DFT results

Crystal	Symmetry	Case	Method	Harmonic mean of the directional hole effective masses [m_0]	observed
BS	Fmm2	on the lattice of BSe	LDA	1.093	unstrained BS (R-3m): hole mass 0.93 m_e (in the basal plane, 295 K, micro-ARPES)